Computed values

fluorite-type NiSi<sub>2</sub>, (001) in-plane biaxial strain of -1% | BLYP | density of states within about 0.2 eV of the Fermi energy: 0.318 states/eV per atom | Fermi velocity averaged over the Fermi surface: 7.315 10⁵ m/s | elastic strain energy: 0.709 meV/atom | half-trace of the in-plane stress tensor (compression negative): -0.990 GPa
WMoS4 in P-6m2, at 1 GPa | PBE+D3(BJ) | calculated E<sub>g</sub>: 0.74 eV [lab value: WMoS4 (alloy, P63/mmc) at ambient pressure: band gap 1.4 eV (photoluminescence at ambient conditions)]